{"compound": "Ga5NP3As", "space_group": "R3m", "method": "LAK", "remark": "doubtful: it includes the strain energy of another functional's geometry", "ΔHf [eV/atom]": -0.39}
{"compound": "orthorhombic ordered Ge₀.₇Si₀.₃", "space_group": "#44", "method": "AM05+SOC", "remark": "doubtful: it includes the strain energy of another functional's geometry", "ΔHf [eV/atom]": 0.02}
{"compound": "PbGeSi4", "space_group": "P3m1", "method": "DFT-LDA", "ΔHf [eV/atom]": 0.21}
{"compound": "As2Se3", "space_group": "Pnma", "experimental value": "As2Se3 (P21/c): formation enthalpy = -86.11 kJ/mol (powder, 298.15 K, fluorine combustion calorimetry)", "method": "rVV10", "ΔHf [eV/atom]": -0.09}
{"compound": "orthorhombic TiV₂Ru", "space_group": "#71", "method": "r2SCAN meta-GGA", "ΔHf [eV/atom]": -0.41}
{"compound": "tetragonal Rb₂Mg₂AsBi", "space_group": "#99", "method": "HSE06 hybrid DFT", "ΔHf [eV/atom]": -0.65}
{"compound": "monoclinic Co₂SbAsS₂", "space_group": "#4", "method": "HSE06 hybrid DFT", "ΔHf [eV/atom]": -0.41}
{"compound": "orthorhombic Ga₅N₂P₃", "space_group": "#44", "method": "r2SCAN+SOC", "remark": "doubtful: it includes the strain energy of another functional's geometry", "ΔHf [eV/atom]": -0.39}